compound & symmetry & case & functional & remark & calculated band gap [eV] & observed \\
\hline
HgMg$_{2}$Pb & No. 225 & - & r²SCAN+D3(BJ) & - & 0.00 & - \\
Ac$_{2}$Br$_{2}$SSe & No. 115 & +0.5% biaxial strain in the (001) plane & HSE12 & - & 4.13 & - \\
ordered In$_{0.8}$Al$_{0.2}$Sb & No. 44 & - & mBEEF & - & 0.17 & - \\
SnMo2S5Se & Cm & -3% biaxial strain in the (001) plane & mBEEF & - & 0.00 & - \\
AgAsO3 & C2/m & - & PBEsol & - & 0.29 & - \\
Ba$_{10}$LaSr & No. 139 & - & HSE06 & - & 0.00 & - \\
chalcopyrite magnesium silicon phosphide & - & +2.25% shear strain between [100] and [001] & r²SCAN+D4 & - & 1.58 & unstrained MgSiP2 (chalcopyrite, I-42d): band gap = 2.34 eV (UV-vis-NIR transmittance) \\
AuC$_{2}$SbTi$_{4}$ & No. 187 & - & BLYP & - & 0.00 & - \\
Cl$_{5}$Cs$_{2}$Ga & No. 107 & on the lattice of Cs2InCl5 & HLE16 & - & 4.31 & - \\
NbSn$_{2}$Te$_{6}$ & No. 12 & - & HSE03+SOC & - & 0.00 & - \\
S$_{2}$TlY & No. 160 & on the lattice of CsYS2 & HSE06 & - & 2.28 & - \\
Al$_{2}$GaN$_{3}$ & No. 156 & - & vdW-DF-cx & - & 3.04 & Al2GaN3 (alloy, P63mc): band gap = 4.87 eV (film, optical transmittance and reflectance) \\
CuGaMg$_{2}$Se$_{4}$ & No. 121 & - & r2SCAN & - & 1.43 & - \\
Cu$_{3}$NaSSe & No. 156 & - & HSE06 & - & 2.00 & - \\
ordered Ge$_{0.25}$Sn$_{0.75}$Te$_{0.75}$Se$_{0.25}$ & No. 38 & - & HSE06 & - & 0.21 & - \\
MgZr$_{3}$ & No. 69 & - & HSE06 & - & 0.00 & - \\
hafnium oxide & No. 205 & on the lattice of RuO2 & OFR2 & - & 4.11 & HfO2 (phase not stated): band gap = 5.6 eV (approximate, gate dielectric) \\
Ba$_{3}$Bi$_{4}$O$_{9}$ & No. 155 & - & HSE06 & - & 2.28 & - \\
ordered Mg$_{0.5}$Zn$_{1.5}$Ag & No. 191 & - & HISS+SOC & - & 0.00 & - \\
Ag3Hg2In3Te8 & P-4 & - & r²SCAN+rVV10+SOC & doubtful: the gap is so narrow that the bands may be crossed or inverted & 0.03 & - \\
Sr3GeO5 & P-43m & at 20 GPa & r²SCAN+D3(BJ) & - & 3.18 & - \\
MgO$_{4}$Sn$_{3}$ & No. 38 & - & GLLB-SC & - & 1.95 & - \\
ordered Zr$_{0.5}$Ti$_{0.5}$O$_{2}$ & No. 5 & +3% biaxial strain in the (001) plane & DD-PBE0 & - & 4.80 & unstrained Zr0.5Ti0.5O2 (alloy, Pbcn): band gap = 3.65 eV (diffuse reflectance at room temperature) \\
ordered MgS$_{0.25}$Se$_{0.75}$ & No. 38 & - & LDA+SOC & - & 2.45 & - \\